First-principles data

Task: estimate the r2SCAN result for LiCuFeNbO5 [C2].
Answer: maximum atomic magnetic moment μ_max 3.59 Bohr magnetons, volume magnetization μ_0M 0.00 T and energy of the lowest non-ferromagnetic order relative to the ferromagnetic state -348 meV per magnetic atom

Q: What does r2SCAN+U give for Mn2O3 [Fdd2]?
A: The maximum atomic magnetic moment μ_max is 3.36 Bohr magnetons, the volume magnetization μ_0M is 1.84 T and the energy of the lowest non-ferromagnetic order relative to the ferromagnetic state is 13.8 meV per magnetic atom.
In experiments on Mn2O3 (Pbca), the ordered moment is 3.5 μB (for Mn, 2 K, neutron powder diffraction).

Q: What does r2SCAN give for RuCoSmCaSi2 [P4/nmm] (remark: 4f moments left out)?
A: The maximum atomic magnetic moment μ_max is 0.98 Bohr magnetons, the volume magnetization μ_0M is 0.13 T, the modulus of the electron spin polarization P(E_F) is 25 % and the energy of the lowest non-ferromagnetic order relative to the ferromagnetic state is 4 meV per magnetic atom.

Q: What does r2SCAN give for V2Ta2TiC4As [P63/mmc] (remark: the magnetic order is undecided)?
A: The maximum atomic magnetic moment μ_max is 0.35 Bohr magnetons, the volume magnetization μ_0M is 0.00 T, the modulus of the electron spin polarization P(E_F) is 0.00 % and the energy of the lowest non-ferromagnetic order relative to the ferromagnetic state is -2 meV per magnetic atom.

Q: What does r2SCAN give for Co4Pd4Zn [I4/mmm] (remark: the magnetic order is undecided)?
A: The maximum atomic magnetic moment μ_max is 2.13 Bohr magnetons, the volume magnetization μ_0M is 0.00 T, the modulus of the electron spin polarization P(E_F) is 0.00 % and the energy of the lowest non-ferromagnetic order relative to the ferromagnetic state is 0.0 meV per magnetic atom.

Q: What does r2SCAN+U give for Fe2NiSiO6 [Cmcm]?
A: The maximum atomic magnetic moment μ_max is 4.02 Bohr magnetons, the volume magnetization μ_0M is 0.00 T and the energy of the lowest non-ferromagnetic order relative to the ferromagnetic state is -108.2 meV per magnetic atom.

Q: What does r2SCAN+rVV10 give for PtBiO4 [P2] (remark: the magnetic order is undecided)?
A: The maximum atomic magnetic moment μ_max is 0.16 Bohr magnetons, the volume magnetization μ_0M is 0.00 T, the modulus of the electron spin polarization P(E_F) is 0.00 % and the energy of the lowest non-ferromagnetic order relative to the ferromagnetic state is -2 meV per magnetic atom.

Task: estimate the r2SCAN result for Ni2LuO4 [Fd-3m].
Answer: maximum atomic magnetic moment μ_max 1.33 Bohr magnetons, volume magnetization μ_0M 0.45 T, modulus of the electron spin polarization P(E_F) 100 % and energy of the lowest non-ferromagnetic order relative to the ferromagnetic state 16 meV per magnetic atom

Q: What does r2SCAN give for LaFeAlGe2 [P3m1]?
A: The maximum atomic magnetic moment μ_max is 3.07 Bohr magnetons, the volume magnetization μ_0M is 0.00 T, the modulus of the electron spin polarization P(E_F) is 0.00 % and the energy of the lowest non-ferromagnetic order relative to the ferromagnetic state is -118 meV per magnetic atom.

Task: estimate the r2SCAN result for FeLuSi [Pnma].
Answer: maximum atomic magnetic moment μ_max 2.56 Bohr magnetons, volume magnetization μ_0M 0.00 T, modulus of the electron spin polarization P(E_F) 0.00 % and energy of the lowest non-ferromagnetic order relative to the ferromagnetic state -42.6 meV per magnetic atom

Task: estimate the PBEsol result for MnTi15C8 [R3m] (remark: the magnetic order is undecided).
Answer: maximum atomic magnetic moment μ_max 1.30 Bohr magnetons, volume magnetization μ_0M 0.07 T, modulus of the electron spin polarization P(E_F) 38 % and energy of the lowest non-ferromagnetic order relative to the ferromagnetic state 0.0 meV per magnetic atom

Q: What does r2SCAN+rVV10 give for NbSn3Te5 [P3] (remark: the magnetic order is undecided)?
A: The maximum atomic magnetic moment μ_max is 0.64 Bohr magnetons, the volume magnetization μ_0M is 0.02 T, the modulus of the electron spin polarization P(E_F) is 23 % and the energy of the lowest non-ferromagnetic order relative to the ferromagnetic state is 0.0 meV per magnetic atom.